1. Cu3Ni2Co in Pmmm: DFT-PBE lattice parameter a 2.529 Å, b-axis lattice constant 3.534 Å, lattice parameter c 7.656 Å, mass density 8.906 g/cm^3, nearest-neighbor distance averaged over all atoms 2.493 Å, minimum first-shell distance around Cu 2.525 Å
2. delafossite AlCuO2 in R-3m: DFT-PBEsol lattice parameter a 2.851 Å, lattice parameter c 16.93 Å, mass density 5.124 g/cm^3, nearest-neighbor distance averaged over all atoms 1.869 Å [experimental value: a = 2.86, c = 16.94 Å (3-layer polytype, powder), density 5.06 g/cm³ (delafossite)]